CrB-type CaSi, under 8 GPa
functional: PBE
volume: 21.1 Å³ per atom
experiment: CaSi (Cmcm) at ambient pressure: volume = 24.22 Å³/atom (diffraction)

monoclinic ordered NiSi$_{0.25}$Ge$_{0.75}$ (space group Pm, no. 6)
functional: PBE
volume: 13.4 Å³ per atom